Calculations on GeO2 (C2) with DFT-PBE yield a calculated band gap of 3.4 eV. When GeO2 (rutile, P42/mnm) is measured, the band gap is 4.68 eV (10 K, optical absorption).
Calculations on W3MoS2Te6 (Pm) (-2.4% uniaxial strain along [100]) with DFT (LDA) yield a density of states within about 0.4 eV of the Fermi level of 0.278 states/eV per atom.
With non-SCC DFTB (tight binding), we obtain for silica (P6_322) (under biaxial strain of +2.4% in the (0001) plane) a volume of 15 Å³/atom. Experiment gives unstrained SiO2 (P3221) a volume of 12.56 Å³/atom (diffraction).
Calculations on CuLi2KO2 (I4mm) with AM05 yield a formation energy of -1.3 eV/atom.
Calculations on In2GaBN4 (Pm) with DFT-r2SCAN yield an electron effective mass of 0.17 m_e.
Calculations on Pt2Ir (Immm) with LDA (VWN) yield a density of states within about 0.2 eV of the Fermi level of 1.731 states/eV per atom and a mean Fermi velocity of 3.574 10⁵ m/s.
Calculations on δ-H3AlO3 (under biaxial strain of -1% in the (001) plane) with DFT (LDA) (remark: doubtful) yield a hole mass (harmonic mean over directions) of 2.222 m_e.
With PW91, we obtain for wurtzite indium bismuthide (remark: doubtful) a density of states within about 0.2 eV of the Fermi level of 0.059 states/eV per atom.